Formula, Symmetry, System, Functional, Remark, Volume [A^3/atom], experiment
HfScIr₂, #131, -, r2SCAN+SOC, -, 17, -
Sr₂AuSn, #38, -, r2SCAN, -, 33, -
BaHfSn₂O₆, #99, -, PBEsol, -, 14, -
Sc2OsPd, P4/mmm, -, r2SCAN, -, 17, -
Ti₄AlC₂Se, #187, -, LDA, -, 13, -
CuPtAgAl, #216, -, r2SCAN-L, -, 15, -
Be₂GeSiBi₄, #82, -, PET-OMat-S (machine-learned potential), -, 29, -
GeNH6F, R3m, -, r2SCAN+D3(BJ), -, 10, -
MgPt₄Zn₃, #139, -, MACE-MPA-0 (machine-learned potential), -, 15, -
ilmenite zinc tin trioxide, -, -, PBEsol, -, 11, -
BaZn₂O₃, #71, -, optB88-vdW, -, 14, -
Sc2PbSb, Cmcm, -, OFR2, -, 25, -
LuCu6Se8, Fm-3m, -, HSE06, -, 26, -
TaNbPd, #129, -, LAK, -, 18, -
hexagonal Mn₃Sn, #194, -, r2SCAN, -, 16, volume = 15.77 Å³/atom (diffraction)
Hf3TiNi6, Amm2, -, PET-OMat-S (machine-learned potential), -, 14, -
MnNiZn6, Fm-3m, -, MACE-MPA-0 (machine-learned potential), not the ground state, 14, -
L12 Fe₃Pt, #221, -0.5% biaxial strain in the (111) plane, MACE-MPA-0 (machine-learned potential), -, 13, unstrained Fe3Pt (Pm-3m): volume = 12.97 Å³/atom (diffraction)
CH₄N₂Te, #18, at 0.5 GPa, HSE06+D3, -, 13, -
NiCu5, Cmmm, at 5 GPa, AM05, -, 11, -
Cu₉Cd₂Ge, #123, -, MACE-MPA-0 (machine-learned potential), -, 14, -
ZrTiIr, #74, -0.5% biaxial strain in the (001) plane, r2SCAN, -, 17, -
In₃GaP₂As₂, #5, -, PBEsol, -, 25, -
Ni₂AuZn, #123, at 5 GPa, HSE06, doubtful: the cell isn't fully relaxed, 13, -